crystal & space group & theory & bulk modulus [GPa] & observed \\
\hline
La8Ir2Pt3 & C2/m & r2SCAN meta-GGA & 34 & - \\
Er₂MnC₄ & P1̄ & r2SCAN meta-GGA & 135 & - \\
ScNb$_{5}$C$_{6}$ & C2/m & r2SCAN meta-GGA & 289 & - \\
MoGeSi & P4/nmm & r2SCAN meta-GGA & 185 & - \\
Nb$_{5}$Pd$_{4}$P$_{4}$ & I4/m & r2SCAN meta-GGA & 202 & - \\
C$_{2}$H$_{10}$GaN & C2/c & r2SCAN+rVV10 & 8 & - \\
Tl$_{2}$MnInO$_{6}$ & P1 & r2SCAN meta-GGA & 138 & - \\
MnNiSn & F$\bar{4}$3m & r2SCAN meta-GGA & 102 & - \\
BaSr$_{4}$Fe$_{5}$O$_{15}$ & Cmmm & r2SCAN+U & 161 & - \\
Fe(CO$_{3}$)(O$_{2}$) & P1 & r2SCAN+U+rVV10 & 64 & - \\
Ni$_{9}$AlB$_{8}$ & Cmcm & r2SCAN meta-GGA & 254 & - \\
Sc$_{2}$Cr$_{3}$Si$_{4}$ & P4$_{1}$2$_{1}$2 & r2SCAN meta-GGA & 109 & - \\
Na$_{2}$Nb$_{4}$O$_{7}$(SeO$_{3}$)$_{4}$ & P$\bar{1}$ & r2SCAN meta-GGA & 61 & - \\
NiPtS$_{4}$ & P2/m & r2SCAN+rVV10 & 48 & - \\
Ca5Ge3O11 & P-1 & r2SCAN meta-GGA & 81 & - \\
ZnCr$_{2}$SnO$_{6}$ & R3 & r2SCAN+U & 206 & - \\
TaNb$_{5}$W$_{4}$ & P4/mmm & r2SCAN meta-GGA & 228 & - \\
CaMg2WN4 & Pmn21 & r2SCAN meta-GGA & 116 & - \\
ScAlTeO$_{6}$ & P$\bar{3}$1c & r2SCAN meta-GGA & 182 & - \\
Y$_{3}$MgNi$_{8}$ & R3m & r2SCAN meta-GGA & 130 & - \\
Ca$_{4}$Ag$_{2}$Sn & R$\bar{3}$m & r2SCAN meta-GGA & 32 & - \\
LaMgNi2Ga2 & P-3m1 & r2SCAN meta-GGA & 89 & - \\
Hf$_{3}$RhC & Cmcm & r2SCAN meta-GGA & 174 & - \\
orthorhombic perovskite scandium aluminate & - & r2SCAN meta-GGA & 229 & bulk modulus = 218 GPa (isothermal equation of state from diffraction to 5.2 GPa) \\
ZrTi$_{2}$H$_{4}$ & Fd$\bar{3}$m & r2SCAN meta-GGA & 138 & - \\
MnCo$_{3}$Zn & Cmcm & r2SCAN meta-GGA & 160 & - \\
Y$_{4}$Co$_{4}$Al & C2/m & r2SCAN meta-GGA & 76 & - \\
Cs$_{4}$U(SCN)$_{8}$ & P4/n & r2SCAN+rVV10 & 10 & - \\
CaCeReH6 & F-43m & r2SCAN meta-GGA & 73 & - \\
C14 Laves phase ErRe$_{2}$ & - & r2SCAN meta-GGA & 222 & - \\
YInSe3 & P3m1 & r2SCAN+rVV10 & 36 & - \\
TbIr₄B₄ & P4₂/n & r2SCAN meta-GGA & 251 & - \\